compound; symmetry; system; experiment; theory; remark; result
CoNi2Pt3Al6; No. 6; same cell size and shape as CoNi2Cu3Al6; -; PBEsol; -; "D(E) averaged from about 0.4 eV below to about 0.4 eV above E_F 0.419 states/eV per atom; spin polarization near E_F -3.54 %; maximum atom-resolved spin moment 0.483 μ_B"
Sr2Ca2Sb2S; No. 139; -; -; PBEsol; -; formation energy -1.36 eV per atom
TiSnS2Se2; Cm; -2.4% uniaxial strain along [010]; -; HISS; -; D(E) averaged from about 0.2 eV below to about 0.2 eV above E_F 0.117 states/eV per atom
TaNb2Mo3; No. 139; -; -; MVS; -; D(E) averaged from about 0.4 eV below to about 0.4 eV above E_F 0.713 states/eV per atom
Co2NiCu3Sn2; No. 6; uniaxial [001] strain of +1%, laterally clamped; -; PBEsol; -; "avg. NN distance r_NN 2.552 Å; shortest center-to-vertex distance in the Co coordination polyhedron 2.524 Å; longest center-to-vertex distance in the Co coordination polyhedron 2.841 Å"
ordered In0.25Ga0.375Al0.375As; No. 156; -; -; PBEsol+D3; doubtful: it includes the strain energy of another functional's geometry; formation energy -0.32 eV per atom
La4BiS7; P-4m2; at 1 GPa; -; PBEsol; -; atomic volume 22.8 Å3/atom
Sn4C2AsSe; No. 187; -; -; HSE06; -; formation energy 0.70 eV per atom
Sc3Y2Ga2N7; R3m; -; -; EV93; -; calculated E_g 0.62 eV
HfPdAu; No. 107; -; -; r2SCAN+rVV10; -; formation energy -0.82 eV per atom
Ti2TaCu6; No. 191; -; -; r2SCAN; -; "a 7.323 Å; length of lattice vector c 2.561 Å; density 9.186 g/cm3; avg. NN distance r_NN 2.467 Å"
SrSi4O9; No. 188; -; -; PBEsol; -; ε_s 9.4
Ge2Sb2Te3S2; No. 8; -; -; MACE-MPA-0 (machine-learned potential); -; formation energy -0.11 eV per atom
dimanganese phosphide; No. 140; -; Mn2P (P-62m): volume = 12.26 Å³/atom (diffraction); MACE-MPA-0 (machine-learned potential); -; atomic volume 10.9 Å3/atom
SnSi4; I-4m2; -2% biaxial strain in the (001) plane; -; PET-MAD-S 1.6 (machine-learned potential); -; atomic volume 22.3 Å3/atom
UFeS3; No. 63; +1.6% uniaxial deformation along [001]; -; r2SCAN; doubtful: it relaxed to a cell whose proportions differ from the given one's by over 8%; atomic volume 19.3 Å3/atom
TaCoAg2Al4; No. 123; -; -; PBEsol+DMFT; -; "largest lasting magnetic moment of any d shell in the paramagnetic regime 0.828 μ_B; max. instantaneous d moment 1.574 μ_B; ratio of the quasiparticle effective mass to the band mass 1.785"
Hf2InSi2; Immm; on the lattice of Hf2AlSi2; -; r2SCAN; -; D(E) averaged from about 0.2 eV below to about 0.2 eV above E_F 0.350 states/eV per atom
CsScMnBr6; No. 149; -; -; LDA; -; net magnetic moment μ 0.56 μ_B/atom
trirutile Ta2VO6; -; -; -; LDA; not the ground state; calculated E_g 0.00 eV
Pt3PdTe8; No. 166; -; -; LDA; doubtful: it includes the strain energy of another functional's geometry; formation energy -0.26 eV per atom
C14H16Cu2N8S4; No. 2; at 0.5 GPa; -; HLE16; -; maximum atom-resolved spin moment 0.329 μ_B
Sr3Mg2Ag2Sb4; No. 164; -; -; PET-MAD-S 1.6 (machine-learned potential); -; "single-crystal elastic constant C44 26.55 GPa; Poisson's ratio (Voigt–Reuss–Hill average) 0.226; isotropic aggregate V_P 3.886 km s⁻¹; shear sound speed (polycrystalline) 2.313 km s⁻¹; θ_D from the mean sound velocity 246.9 K"
Y2Sc2O; No. 123; -; -; r2SCAN; -; D(E) averaged from about 0.2 eV below to about 0.2 eV above E_F 1.040 states/eV per atom